Computed values

Q: What does DFT-r2SCAN give for yttrium hafnate pyrochlore (under uniaxial strain of +2% in the [001] direction, other dimensions fixed)?
A: The theoretical min. direct gap is 3.923 eV.

Q: What does DFT-PBEsol give for Pb2SSe [P2/m, #10] (biaxially strained by +1% in the (010) plane) (remark: without LO-TO splitting)?
A: The ω_max(Γ) is 207 cm⁻¹.

Task: estimate the PET-OMat-S (machine-learned potential) result for Ge2BiSbTe5 [P1, #1] (ordered, space group P1, 44% unlike pairs).
Answer: average volume per atom 33.5 Å3/atom

Task: estimate the DFT-PBEsol result for Pt2LaSi [R-3m, #166] (+2% [11-20] uniaxial strain).
Answer: density of states within about 0.2 eV of the Fermi energy 0.442 states/eV per atom, ⟨v_F⟩ 6.335 10⁵ m/s, strain energy per atom 3.189 meV/atom and longitudinal stress in uniaxial tension (+) or compression (−) 2.597 GPa

Q: What does r2SCAN+D3(BJ) give for SiSe2 (silicon diselenide) [I-42d, #122]?
A: The wavenumber of the lowest-lying optical phonon at the Brillouin zone centre (negative if imaginary) is 75.30 cm⁻¹.

Q: What does DFT-PBE give for InCdScO4 [R3m, #160] (biaxially strained by -1% in the (11-20) plane)?
A: The strain energy per atom is 1.296 meV/atom and the avg. in-plane stress (+ = tension) is -1.457 GPa.

Task: estimate the rSCAN result for rock-salt AgCl [Fm-3m] (-1.5% uniaxial strain along [110]).
Answer: theoretical energy gap 1.35 eV
Experimentally, unstrained AgCl (rock-salt, Fm-3m) has a band gap of 3.2 eV (300 K, indirect).

Task: estimate the DFT-PBEsol result for TaScBa2O6 [Pmm2, #25] (biaxially strained by -2% in the (010) plane) (remark: doubtful).
Answer: hole conductivity effective mass (directional harmonic mean) 1.602 m_e

Task: estimate the DFT-PBE result for NbSiC2 [P3m1, #156] (biaxially strained by -0.8% in the (0001) plane).
Answer: strain along the (0001) plane normal 0.526 %

Q: What does DFT-PBEsol give for HFeO2 [Pmn21, #31] (biaxially strained by +0.8% in the (001) plane)?
A: The total magnetic moment per atom is 0.25 μB/atom.

Q: What does DFT-PBEsol give for HfNb2N3 [C2/m, #12]?
A: The ΔH_f is -1.42 eV atom⁻¹.

Task: estimate the DFT-PBE result for Ti2PbSrO6 [I-42m, #121] (biaxially strained by -1% in the (001) plane).
Answer: hole conductivity effective mass (directional harmonic mean) 0.966 m_e

Q: What does GFN1-xTB (tight binding) give for Ga4PN3 [P-43m, #215] (biaxially strained by +1% in the (111) plane)?
A: The average volume per atom is 15.4 Å3/atom.

Task: estimate the LAK result for AlSbO4 (aluminum antimonate) [P3121, #152] (biaxially strained by +3% in the (0001) plane).
Answer: theoretical min. direct gap 3.307 eV

Q: What does r2SCAN+rVV10 give for GeSi3C4 [Pmm2, #25] (biaxially strained by -3% in the (001) plane)?
A: The lattice constant a is 2.524 angstrom, the unit-cell edge length b is 2.767 angstrom, the unit-cell parameter c is 12.25 angstrom, the mass density is 3.978 g/cm3, the average nearest-neighbour interatomic distance is 1.845 angstrom and the shortest bond length from C to its first coordination sphere is 1.522 angstrom.

Task: estimate the non-SCC DFTB (tight binding) result for SiC (silicon carbide) [P-6m2, #187].
Answer: average volume per atom 11.6 Å3/atom
As measured, SiC (R3m) has a volume of 10.33 Å³/atom (diffraction).

Task: estimate the PBE+U result for Ba3Mn2MoO9 [P63/mmc].
Answer: average volume per atom 13.9 Å3/atom

Task: estimate the DFT-PBE result for ZnSe (zinc selenide) (+1% [111] uniaxial strain).
Answer: average volume per atom 24.5 Å3/atom
Measurements on unstrained ZnSe (F-43m) find a volume of 22.55 Å³/atom (diffraction).

Task: estimate the r2SCAN+D3(BJ)-ATM result for Nb4LiNa3O12 [C2, #5] (biaxially strained by +1.5% in the (001) plane).
Answer: strain energy per atom 4.788 meV/atom and avg. in-plane stress (+ = tension) 3.764 GPa

Task: estimate the PET-OMAD-S (machine-learned potential) result for La2Be3P4 [P-6m2, #187].
Answer: VRH shear modulus G 30.81 GPa, E_VRH 78.79 GPa, elastic stiffness constant C11 98.01 GPa, elastic stiffness constant C12 33.25 GPa, elastic stiffness constant C13 39.91 GPa and elastic stiffness constant C33 114.2 GPa

Task: estimate the EAM (force field) result for NiPt2Fe [P4/mmm, #123] (remark: not the ground state).
Answer: VRH shear modulus G 54.78 GPa, E_VRH 151.3 GPa, elastic stiffness constant C11 272.7 GPa, elastic stiffness constant C12 185.1 GPa, elastic stiffness constant C13 195.2 GPa and elastic stiffness constant C33 222.4 GPa

Task: estimate the DFT-PBEsol result for GaInSc2O6 [R3, #146] (-1% [0001] uniaxial strain).
Answer: average volume per atom 11.3 Å3/atom

Q: What does DFT-PBEsol give for YO (yttrium monoxide) [F-43m, #216] (biaxially strained by -2% in the (110) plane)?
A: The mass density is 5.033 g/cm3, the average nearest-neighbour interatomic distance is 2.239 angstrom, the shortest bond length from O to its first coordination sphere is 2.239 angstrom, the longest O–X distance (X = first-shell neighbor) is 2.243 angstrom and the strain along the (110) plane normal is 1.812 %.

Task: estimate the DFT-PBE result for Te (tellurium) [Pm-3m, #221] (remark: doubtful).
Answer: energy per atom referenced to the C2/m structure -0.52 meV/atom